DFT results

GGA-PBE predicts that ordered NbAs0.125P0.875 (C2, No. 5) has a cell parameter a of 4.758 angstrom, a unit-cell parameter b of 11.46 angstrom, a unit-cell parameter c of 9.508 angstrom, a calculated density of 6.631 g/cm³, an average nearest-neighbor distance of 2.538 angstrom and a conventional-cell β of 90.19 °. GGA-PBEsol predicts that CoRuTa2 (P4/mmm, No. 123) (remark: not the ground state) has a cell parameter a of 3.022 angstrom, a unit-cell parameter c of 6.452 angstrom, a calculated density of 14.71 g/cm³ and an average nearest-neighbor distance of 2.658 angstrom. GGA-PBEsol predicts that tetragonal SRO (I4/mcm, No. 140) ((001) in-plane biaxial strain of -0.5%) has a cell parameter a of 5.454 angstrom, a unit-cell parameter c of 7.938 angstrom, a calculated density of 6.657 g/cm³, an average nearest-neighbor distance of 2.080 angstrom, a smallest first-neighbour distance of oxygen of 1.964 angstrom and a largest O–ligand distance in the first coordination shell of 1.985 angstrom. Experimentally, unstrained SrRuO3 (orthorhombic, Pnma) has a density of 6.484 g/cm³. GGA-PBEsol predicts that Ag2CuSn (Pmn21) (-1.6% biaxial strain in the (100) plane) has a cell parameter a of 4.688 angstrom, a unit-cell parameter b of 4.897 angstrom, a unit-cell parameter c of 5.764 angstrom, a calculated density of 9.989 g/cm³, an average nearest-neighbor distance of 2.783 angstrom and a smallest first-neighbour distance of copper of 2.811 angstrom. PBE+D3(BJ) gives ReMo2WS8 (P3m1, No. 156) a cell parameter a of 3.149 angstrom, a unit-cell parameter c of 24.02 angstrom, a calculated density of 6.586 g/cm³ and an average nearest-neighbor distance of 2.400 angstrom. PBE+U predicts that VPbLa3O8 (Cmcm, No. 63) has a cell parameter a of 5.917 angstrom, a unit-cell parameter b of 18.20 angstrom and a unit-cell parameter c of 7.938 angstrom. In experiments on it, a = 5.886, b = 17.938, c = 7.908 Å (293 K, diffraction, on the paper's own axes). GGA-PBEsol predicts that ordered Ga0.5Al0.5N (P3m1, No. 156) ((0001) in-plane biaxial strain of -1%) has a cell parameter a of 3.115 angstrom, a unit-cell parameter c of 5.121 angstrom, a calculated density of 4.814 g/cm³, an average nearest-neighbor distance of 1.901 angstrom, a smallest first-neighbour distance of aluminum of 1.893 angstrom and a largest Al–ligand distance in the first coordination shell of 1.895 angstrom. r2SCAN meta-GGA gives W2NbZrN4 (Pmm2, No. 25) ((001) in-plane biaxial strain of -1%) a cell parameter a of 2.923 angstrom, a unit-cell parameter b of 5.602 angstrom, a unit-cell parameter c of 5.149 angstrom, a calculated density of 11.97 g/cm³, an average nearest-neighbor distance of 2.170 angstrom and a smallest first-neighbour distance of nitrogen of 2.131 angstrom. GGA-PBE gives SrKCO3F (P-6m2, No. 187) ((11-20) in-plane biaxial strain of +3%) a cell parameter a of 5.424 angstrom, a unit-cell parameter c of 4.909 angstrom, a calculated density of 2.800 g/cm³, an average nearest-neighbor distance of 1.876 angstrom, a smallest first-neighbour distance of carbon of 1.302 angstrom and a largest C–ligand distance in the first coordination shell of 1.309 angstrom. When unstrained SrKCO3F (P-6m2) is measured, a = 5.26, c = 4.696 Å. GGA-PBEsol gives Sn2Cu3Ag3 (Pmm2, No. 25) (pressurized to 10 GPa) a cell parameter a of 4.390 angstrom, a unit-cell parameter b of 5.638 angstrom, a unit-cell parameter c of 4.847 angstrom, a calculated density of 10.40 g/cm³, an average nearest-neighbor distance of 2.701 angstrom and a smallest first-neighbour distance of silver of 2.703 angstrom. GGA-PBE gives AlGaAsSb (R3m, No. 160) ((0001) in-plane biaxial strain of -2%) a cell parameter a of 4.162 angstrom, a unit-cell parameter c of 20.97 angstrom, a calculated density of 4.647 g/cm³, an average nearest-neighbor distance of 2.527 angstrom, a smallest first-neighbour distance of gallium of 2.532 angstrom and a largest Ga–ligand distance in the first coordination shell of 2.681 angstrom. r2SCAN meta-GGA predicts that tantalum phosphide (P-6m2, No. 187) ((11-20) in-plane biaxial strain of -0.75%) has a cell parameter a of 3.305 angstrom, a unit-cell parameter c of 3.290 angstrom, a calculated density of 11.23 g/cm³, an average nearest-neighbor distance of 2.520 angstrom, a smallest first-neighbour distance of phosphorus of 2.520 angstrom and a largest P–ligand distance in the first coordination shell of 2.527 angstrom. As measured, unstrained TaP (NbAs type, I41md) has a density of 10.9 g/cm³. GGA-PBE gives Li3PS2Se2 (Fmm2) (-3% uniaxial strain along [001]) a cell parameter a of 9.018 angstrom, a unit-cell parameter b of 9.296 angstrom, a unit-cell parameter c of 8.207 angstrom, a calculated density of 2.644 g/cm³, an average nearest-neighbor distance of 2.271 angstrom and a smallest first-neighbour distance of phosphorus of 2.070 angstrom. GGA-PBEsol predicts that Bi (C2/m) has a cell parameter a of 6.898 angstrom, a unit-cell parameter b of 6.037 angstrom, a unit-cell parameter c of 3.358 angstrom, a calculated density of 10.75 g/cm³, an average nearest-neighbor distance of 3.150 angstrom and a conventional-cell β of 112.6 °. When Bi (α, R-3m) is measured, the density is 9.808 g/cm³. GGA-PBEsol gives Ge3HfO8 (Immm, No. 71) (uniaxial [010] strain of -1.5%) a cell parameter a of 6.006 angstrom, a unit-cell parameter b of 6.249 angstrom, a unit-cell parameter c of 6.479 angstrom, a calculated density of 7.161 g/cm³, an average nearest-neighbor distance of 1.906 angstrom and a smallest first-neighbour distance of oxygen of 1.873 angstrom. GGA-PBEsol predicts that alpha-cristobalite SiO2 (P41212) has a cell parameter a of 5.025 angstrom, a unit-cell parameter c of 7.002 angstrom, a calculated density of 2.257 g/cm³ and an average nearest-neighbor distance of 1.620 angstrom. Experimentally, SiO2 (P41212) has a = 4.969, c = 6.925 Å (α-cristobalite) and a density of 2.3 g/cm³ (cristobalite, tetragonal).